compound & symmetry & case & measured & method & remark & cell volume per atom [Å3/atom] \\
\hline
Ba3Y & Cmmm & - & - & GGA-PBEsol & - & 48 \\
Ba$_{2}$BiO$_{6}$ & Fm$\bar{3}$m & - & - & r2SCAN meta-GGA & - & 16 \\
Au7Ge & Fm-3m & - & - & MACE-MPA-0 (machine-learned potential) & - & 18 \\
NaLi3Be2S4 & Cm & at 8 GPa & - & r2SCAN meta-GGA & - & 14 \\
GaTiZn & P$\bar{6}$m2 & - & - & GGA-PBEsol & - & 15 \\
AuCu$_{4}$In & F$\bar{4}$3m & - & - & TM & - & 14 \\
InSCl & P21/m & - & - & rVV10 & doubtful: it relaxed to a cell whose proportions differ from the given one's by over 8% & 26 \\
YbMg2Sb2 & P-3m1 & - & volume = 28.24 Å³/atom (diffraction) & GGA-PBEsol & - & 27 \\